compound & symmetry & case & theory & remark & result & expt. \\
\hline
WMoSi₄ & C2/m, no. 12 & - & GGA-PBE & - & formation energy -0.42 eV/atom & - \\
KNa₂Nb₃S₉ & P3m1, no. 156 & - & PBE0@PBE & - & calculated band gap 2.04 eV & - \\
CuZnO₂ & - & thin (110)-oriented layer, ~8 Å slab cut parallel to {110} of the tetragonal parent structure, with Pb occupying the outermost Cu sites & HSE03 & - & ionization potential 5.59 eV & - \\
zirconium nitride chloride (ZrNCl) & - & I atom occupying a Cl lattice site (ICl) in a sheet, 1 out of 8 & HSE06@PBE & - & calculated widest gap near the Fermi level 3.063 eV; calculated gap between filled and empty levels 3.063 eV & - \\
Ge₃Si₇ & Cm, no. 8 & neutral Si vacancy (VSi) (site 2 of 7), Si-rich limit, 30-atom supercell & GGA-PBE & doubtful: it includes the strain energy of another functional's geometry & formation energy 1.97 eV & - \\
silicon dioxide (SiO₂) & C222₁, no. 20 & (110)-oriented surface, t_film = 13.1 Å & HSE06@PBE & - & ionization potential 8.17 eV & SiO2 (amorphous): ionisation energy = 9.4 eV \\
Na₂Be₂O₃(001) & P2₁/c, no. 14 & t_film = 9.8 Å & r2SCAN meta-GGA & - & surface energy 0.91 J/m2 & - \\
WHfO4 & Pmmm & (010) surface, 10.3 Å film & GGA-PBEsol & - & surface energy 1.19 J/m2 & - \\
Cr₂CoAl(110) & F4̄3m, no. 216 & t_film = 8.1 Å & GGA-PBE & doubtful & density of states within about 0.2 eV of the Fermi level 1.222 states/eV per atom & - \\
rhombohedral germanium monoselenide & - & - & HSE06@PBE & - & calculated smallest direct gap 0.398 eV & GeSe (Pnma): smallest direct gap = 1.15 eV (single crystal, room-temperature absorption) \\
GaAlPSb(112̄0) & R3m, no. 160 & t_film = 6.2 Å & GGA-PBEsol & - & ionization potential 5.10 eV & - \\
Pb2ScTaO6 & Amm2 & neutral Ta-on-Pb antisite, 30-atom cell, from the pure elements & BLYP & doubtful: it includes the strain energy of another functional's geometry & formation energy 0.84 eV & - \\
potassium strontium vanadate (KSrVO₄) & Pnma, no. 62 & Pb atom occupying a Sr lattice site (Pb_{Sr}), 1 out of 4 & rSCAN & - & calculated widest gap near the Fermi level 3.889 eV; calculated gap between filled and empty levels 3.889 eV & - \\
SnGeSSe(112̄0) & R3m, no. 160 & t_film = 8.0 Å & GGA-PBEsol & - & electron affinity 3.97 eV & - \\
Be₃Ti & C2/m, no. 12 & neutral Ti vacancy (VTi) (16-fold site), 36-site supercell & r2SCAN+rVV10 & - & density of states within about 0.4 eV of the Fermi level 0.374 states/eV per atom; spin polarisation near the Fermi level 3.15 %; net spin moment of the cell 5.47 μB; largest spin moment on one atom 0.629 μB & - \\
Ta₃NbC₄ & P4/mmm, no. 123 & - & GGA-PBE & - & density of states within about 0.4 eV of the Fermi level 0.331 states/eV per atom & - \\
CaHfPt2 & Amm2 & (010) surface, 8.5 Å film & DFT-LDA & - & mean distance to the nearest neighbour 2.690 Å; distance between the film's outermost nuclei 7.126 Å; shortest distance between two atoms 2.607 Å & - \\
zinc-blende cadmium telluride(110) & - & t_film = 14.0 Å & PW91 & doubtful: it includes the strain energy of another functional's geometry & surface energy 0.19 J/m2 & - \\
indium(III) arsenide (InAs) & - & thin (110)-oriented layer, ca. 9 Å thick, outermost arsenic exchanged for antimony & HSE06@PBE & - & calculated band gap 1.18 eV & - \\
Rb4HCl3 & P4/mmm & Se substituting for Cl (site 1 of 2), 1 in 12 & DFT-LDA & - & calculated widest gap near the Fermi level 3.008 eV; calculated gap between filled and empty levels 0.000 eV & - \\
Ge₂N₂O(110) & Cmc2₁, no. 36 & t_film = 9.8 Å & r2SCAN meta-GGA & - & ionization potential 6.79 eV & - \\
O1-cobalt dioxide & - & 2D sheet, 2-layer & r2SCAN+D3(BJ) & - & cleavage energy 0.38 J/m2 & - \\
pyrochlore-type indium disilicate & - & - & PBE+D3(BJ) & doubtful: it includes the strain energy of another functional's geometry & formation energy -2.24 eV/atom & - \\
Sc₅InN₆(100) & C2/m, no. 12 & t_film = 4.8 Å & GGA-PBEsol & - & work function 3.53 eV & - \\
L10 MnGa & P4/mmm, no. 123 & - & PET-OMat-S (machine-learned potential) & - & volume 13.5 Å³/atom & - \\
In2Ga4SeS5 & Cm & sheet, 2 layers & PBE0@PBE & - & calculated band gap 3.02 eV & - \\
zinc-blende cadmium selenide(110) & F4̄3m, no. 216 & t_film = 4.3 Å & PBE0@PBE & - & electron affinity 3.20 eV & CdSe (hexagonal, P63mc): electron affinity = 4.95 eV \\
YCI & - & neutral C vacancy (VC) in a sheet, vs. pure elements, 24 atoms/cell & SevenNet-l3i5 (machine-learned potential) & - & formation energy 0.44 eV & - \\
Sn₂TeSSe₂ & P2/m, no. 10 & 2D sheet, 1 layer thick & optB88-vdW & doubtful: it includes the strain energy of another functional's geometry & formation energy -0.21 eV/atom & - \\
boron arsenide (BAs) & - & O atom occupying an As lattice site (OAs) in a sheet, 1 out of 16 & GGA-PBEsol & - & substitution energy -0.31 eV & - \\
SnGeO₄(100) & Cmmm, no. 65 & t_film = 6.5 Å & HSE06@PBE & - & calculated smallest direct gap 2.702 eV & - \\
NbMoS2Se2 & P3m1 & - & optB88-vdW & - & density of states within about 0.4 eV of the Fermi level 0.426 states/eV per atom & - \\